Computed values

compound & symmetry & theory & result & observed \\
\hline
Ba$_{4}$As$_{2}$BrCl & P2/m & r²SCAN+rVV10 & conduction-band density-of-states effective mass 1.1 m_e; effective density of states in the conduction band at 300 K 2.7e+19 cm⁻³; energy distance from the lowest conduction band to the next 0.00 eV; hole effective mass m$_{h}$* 3.4 m_e; m*$_{DOS}$,h 7.3 m_e; effective DOS N$_{v}$ (T = 300 K) 4.9e+20 cm⁻³ & - \\
SnPd$_{5}$Mg$_{6}$ & Immm & DFT (r2SCAN) & N(E$_{F}$) with SOC 0.32 per eV per atom & - \\
CrO(SeO4) & P-1 & DFT (r2SCAN) & electron band mass 0.59 m_e & - \\
PuCa$_{2}$LiO$_{6}$ & P2$_{1}$/c & DFT (r2SCAN) & volume 12.6 Å³ per atom & - \\
BPS$_{4}$ & I222 & r²SCAN+rVV10 & VB1–VB2 splitting 0.78 eV & - \\
AuRu$_{2}$Sc$_{3}$ & P4/mmm & DFT (r2SCAN) & N(E$_{F}$) with SOC 0.39 per eV per atom & - \\
ordered PtIn$_{0.5}$Ga$_{1.5}$ & Pmc2$_{1}$ & DFT (r2SCAN) & average Bader charge of Pt -1.27 e; average Bader charge of In 0.77 e; average Bader charge of Ga 0.59 e & - \\
C19H18OS & P-1 & hybrid DFT (HSE06) & calculated electronic band gap 3.10 eV & - \\
ScCo2RhC & P4/mmm & DFT (r2SCAN) & absorption cross section per unit volume of a small sphere in water from 400 to 700 nm 12 μm²/μm³; absorption cross section per unit volume of a small sphere in water from 700 to 1350 nm 3.8 μm²/μm³ & - \\
MoScB$_{4}$ & Immm & DFT (r2SCAN) & ρλ along the worst axis 14.7 ×10⁻¹⁶ Ω m² & - \\
Hf2ON2 & P1 & DFT (r2SCAN) & B/G ratio 2.08; v$_{l}$ 5.94 km/s; shear wave velocity 3.21 km/s; v$_{m}$ 3.59 km/s; Θ$_{D}$ 458 K; glass limit of κ$_{lat}$ 1.3 W/m-K & - \\
Cu$_{15}$Ni & P$\bar{6}$m2 & DFT (r2SCAN) & average Bader charge of Ni -0.09 e; average Bader charge of Cu 0.01 e & - \\
y-Y$_{2}$Si$_{2}$O$_{7}$ & - & DFT (r2SCAN) & elastic shear modulus 64.3 GPa; elastic modulus (E) 165 GPa; Poisson's ratio σ 0.28; theoretical density 4.00 g/cc; modulus of hydrostatic compression 126 GPa; universal anisotropy index (5G_V/G$_{R}$ + K$_{V}$/K$_{R}$ − 6) 0.87 & Y2Si2O7 (C2/m): shear modulus = 65 GPa, Young's modulus = 170 GPa, Poisson's ratio = 0.32; Y2Si2O7 (phase not stated): density = 4.06 g/cm³; Y2Si2O7 (γ, P21/c): bulk modulus = 112 GPa (ceramic) \\
V2NiGe & P4/mmm & DFT (r2SCAN) & L* 78; a* (CIELAB colour) 3; CIELAB yellow-blue coordinate b* 3; CIELAB chroma C* 4 & - \\
PbAgBrCl$_{2}$ & P2$_{1}$/m & r²SCAN+rVV10 & VBM-referenced center of mass of the occupied Br 4p partial DOS -2.13 eV; Cl 3p electron count per atom (filled states) 5.5; VBM-referenced center of mass of the occupied Cl 3p partial DOS -2.23 eV & - \\
Sn$_{4}$In$_{7}$Ba$_{3}$ & C2/m & DFT (r2SCAN) & volume 31.1 Å³ per atom & - \\